First-principles data

crystal; symmetry; case; theory; remark; result; expt.
Au2In3Sb; P-4m2; Ga substituting for Au, 1 in 8; r2SCAN+SOC; doubtful: it includes the strain energy of another functional's geometry; substitution energy 0.94 eV; -
Ti₆NO; P-31c; (10-10) slab, 8.9 Å film; r2SCAN; -; N(E) within ~0.2 eV of E_F 0.724 states/eV per atom; -
BiSbTe₃; Pmn2₁; -; rVV10; without LO-TO splitting; ω_max(Γ) 153 cm-1; BiSbTe3 (alloy, R-3m): highest zone-centre phonon 155.5 cm⁻¹ (Raman)
Ca₂Rh₂Zn; C2/c; (100) slab, 14.1 Å film; MACE-MPA-0 (machine-learned potential); -; specific surface energy 0.98 J/m^2; -
Li₃SbNi₂O₆; C2/m; (010) slab, 4.5 Å film; mTASK; -; total magnetic moment per atom 0.33 μ_B/atom; -
NbVGe2Sb2; P4mm; Ti substituting for Nb, 1 in 4; HSE06; doubtful: it includes the strain energy of another functional's geometry; substitution energy -0.09 eV; -
BaSr₃Zr₂S₄Te₄; Amm2; -; N12; -; heat of formation -1.52 eV/atom; -
CaLa₂ThN₄; I4/mmm; (100) slab, 10.2 Å film; r2SCAN+D4; -; electron affinity 1.42 eV; -